Calculated properties

* C (space group Ia-3), +2.4% biaxial (110) strain at constant perpendicular cell length: SevenNet-l3i5+D3(BJ) (machine-learned potential) energy relative to the unstrained cell 17.60 meV/atom, mean in-plane stress, positive in tension 21.33 GPa
* PtGe2 (space group Cmce): MACE-MPA-0 (machine-learned potential) (remark: without LO-TO splitting) highest zone-center phonon frequency 214 cm-1
* ZnO (space group P6_3/mmc): MACE-MPA-0+D3(BJ) (machine-learned potential) volume 13.8 Å³/atom; vs observed: ZnO (P63mc): volume = 11.90 Å³/atom (298 K, diffraction)
* ordered W0.5Mo0.5Te2, 2D sheet, ε_biax = +2% in plane: LDA mean electron effective mass 0.38 m_e